Computed values

Q: What does DFT-PBEsol give for a (010)-oriented Ge1 Ni1 Pd1 Si1 surface (P21/m) (3.4 Å thick film)?
A: The D(E) averaged from about 0.2 eV below to about 0.2 eV above EF is 0.466 states/eV per atom.

Task: estimate the PBE+D3(BJ) result for the (0001) surface of A-type Lu2O3 (P-3m1) (11.4 Å film).
Answer: ionisation energy 6.50 eV

When Al (Fm-3m) is measured, the work function is 4.1 eV (metal in Al-SiO2-Si contact).
Q: What does DFT-PBE give for a (11-20)-oriented hcp Al surface (P63/mmc) (8.5 Å thick film)?
A: The vacuum work function is 4.04 eV.

Q: What does DFT-r2SCAN give for platinum-site copper (Cu_Pt) (next to 4 Mn, 6 Ni and 2 Pt) in Fe1 Mn1 Ni5 Pt1 (Pmm2) (1/4 substitution)?
A: The D(E) averaged from about 0.4 eV below to about 0.4 eV above EF is 0.506 states/eV per atom, the spin polarisation near the Fermi level is -40.12 %, the total spin magnetic moment of the cell is 42.45 μB and the largest local magnetic moment (spin contribution) is 3.651 μB.

Measurements on bulk TaFeSb (F-43m) find a band gap of 0.53 eV (room-temperature FTIR reflectance).
Task: estimate the DFT-r2SCAN result for a (110)-oriented half-Heusler TaFeSb surface (F-43m) (10.5 Å thick film) (remark: doubtful).
Answer: theoretical electronic band gap 0.00 eV

Q: What does PW91 give for iron-site indium (In_Fe) in Ca1 Fe1 H6 Mg1 (F-43m) (1/4 substitution) (remark: doubtful)?
A: The total spin magnetic moment of the cell is 0.407 μB and the largest local magnetic moment (spin contribution) is 0.096 μB.

Q: What does DFT-PBE give for N4 O2 Si2 Ti1 Zr1 (P1)?
A: The E_form is -1.74 eV/atom.

Task: estimate the optB88-vdW result for Ca substituting for Sc (site 1 of 2) in Sc3In2N5 (C2/m) (1 in 9).
Answer: theoretical largest gap near EF 1.579 eV and theoretical highest occupied to lowest unoccupied eigenvalue gap 0.000 eV

Q: What does DFT-PBE give for Hf substituting for Ge in Ge3N4 (I-43d) (1 in 12)?
A: The theoretical largest gap near EF is 1.341 eV and the theoretical highest occupied to lowest unoccupied eigenvalue gap is 1.341 eV.

Task: estimate the DFT-r2SCAN result for Ca1 O6 Sr1 Ti2 (I-42m).
Answer: E_form -3.48 eV/atom

Q: What does DFT (LDA) give for the (110) surface of GeSiO4 (C2221) (5.0 Å film)?
A: The CBM depth below vacuum is 4.40 eV.

Task: estimate the DFT-PBEsol result for Ba2 O6 Ti1 Zr1 (Fm-3m).
Answer: θD from the mean sound velocity 574.5 K

Q: What does HSE06@PBE give for Mg2 O1 S1 (I-42d)?
A: The theoretical electronic band gap is 2.30 eV.

Q: What does DFT-PBEsol give for a (10-10)-oriented N3 Ti2 Zr1 surface (P-3m1) (5.3 Å thick film)?
A: The vacuum work function is 4.11 eV.

Q: What does DFT-r2SCAN give for N5 Nb1 Ti4 (R-3m)?
A: The D(E) averaged from about 0.4 eV below to about 0.4 eV above EF is 0.407 states/eV per atom.

Q: What does PBE+D3(BJ) give for selenium-site bismuth (Bi_Se) (site 3 of 3) in S1 Se1 Ti1 (P3m1) (1/12 substitution)?
A: The lattice parameter along the a axis is 3.411 Å, the c-axis lattice parameter is 17.43 Å, the average distance from the dopant site to its 3 nearest neighbors is 2.968 Å and the ΔV_atom/V_atom is 1.141 %.

Q: What does DFT (LDA) give for a (100)-oriented Pb5 S4 Se1 surface (I4/mmm) (6.3 Å thick film)?
A: The vacuum work function is 4.57 eV.

Task: estimate the PET-MAD-S 1.6 (machine-learned potential) result for Al2 As3 Ga1 In3 Sb3 (Cm).
Answer: G_Hill 25.94 GPa, modulus of elasticity (Hill average) 66.64 GPa, Voigt-Reuss-Hill Poisson ratio ν_VRH 0.284 and empirically estimated Vickers hardness 3.917 GPa

Task: estimate the DFT-PBE result for silicon-site boron (B_Si) in α-quartz SiO2 (1/9 substitution).
Answer: substitutional energy 4.15 eV

Q: What does DFT-PBE give for boron-site tin (Sn_B) (3-fold site) in alpha-BiB3O6 (C2) (1/12 substitution)?
A: The total spin magnetic moment of the cell is 1 μB and the largest local magnetic moment (spin contribution) is 0.622 μB.

Task: estimate the DFT-HSE06 result for a neutral germanium monovacancy (V_Ge) (site 2 of 2) in Ge1 N4 Si2 (Pm) (28 atoms/cell) (remark: doubtful: the step to a band edge, which was taken from another method's bands, may not hold here).
Answer: theoretical highest occupied to lowest unoccupied eigenvalue gap 0.000 eV

Task: estimate the DFT-PBE result for a (110)-oriented CsCl-type CsI surface (15.9 Å thick film) (remark: doubtful: it includes the strain energy of another functional's geometry).
Answer: surface energy per unit area 0.09 J/m2

Task: estimate the DFT-PBEsol result for Nb1 Ru3 (P4/mmm) (biaxially strained by -1.6% in the (001) plane).
Answer: D(E) averaged from about 0.4 eV below to about 0.4 eV above EF 1.064 states/eV per atom

In the lab, undoped LiBr (Fm-3m) shows a band gap of 7.6 eV.
Q: What does DFT-HSE06 give for a neutral bromine-on-lithium antisite (Br_Li) in rock-salt LiBr (54 atoms/cell)?
A: The theoretical largest gap near EF is 2.816 eV and the theoretical highest occupied to lowest unoccupied eigenvalue gap is 2.630 eV.